At the r²SCAN level, Ba$_2$ZnP$_2$O$_8$ (space group C2/m, No. 12) shows a calculated minimum direct band gap of 4.42 eV. At the r²SCAN level, the (104) surface of Al$_2$Pd$_2$La (space group P4/nmm, No. 129) shows a specific surface energy of 1.32 J m-2. According to r²SCAN, In8W(PF6)7F6 (space group P-1) (remark: the magnetic order is undecided) has a net spin moment of 0.02 μB/atom. At the Slack's formula on r2SCAN's elastic constants level, SrLi$_2$P$_2$ (space group I4/mmm, No. 139) shows a κ$_L$ (Slack, 300 K) of 30.8 W m-1 K-1. According to r2SCAN+rVV10, Zr$_3$Y$_2$Ge$_4$ (space group Pnma, No. 62) has a modulus of rigidity of 66 GPa and an E-modulus of 165 GPa. According to HSE06, Mo$_2$ScO$_6$ (space group P4$_2$/mnm, No. 136) (remark: the magnetic order is undecided) has a largest atomic magnetic moment of 0.84 μB, a μ$_{0M}$ of 0.34 T and an E(lowest non-FM order) − E(FM) of 3 meV per magnetic atom. According to r²SCAN, the (111) surface of W$_4$LiNaO$_{12}$ (space group Amm2, No. 38) (remark: perhaps lowered by a distortion) has a specific surface energy of 1.01 J m-2. According to PBEsol, MgCu4In (space group F-43m) has a density ρ of 7.75 g/cc and a DOS at E$_F$ of 0.45 per eV per atom. At the r2SCAN+rVV10 level, the (110) surface of fcc Ca (space group Fm-3m) shows a work function φ of 2.91 eV. Measurements on Ca (Fm-3m) find a work function of 2.87 eV. At the r²SCAN level, the (211) surface of PdTi$_6$Ge (space group Pm$\bar{3}$, No. 200) (remark: on (211)) shows a ΔE‡_diss from N$_2$(g) (r²SCAN) of 0.00 eV. According to r²SCAN, the (10$\bar{1}$1) surface of Zn$_2$MgP$_2$ (space group P$\bar{3}$m1, No. 164) has a specific surface energy of 0.56 J m-2. According to r2SCAN+rVV10, Sr (strontium) (space group Pm$\bar{3}$m, No. 221) (non-spin-polarized) has a ΔE$_f$ of 0.05 eV/atom.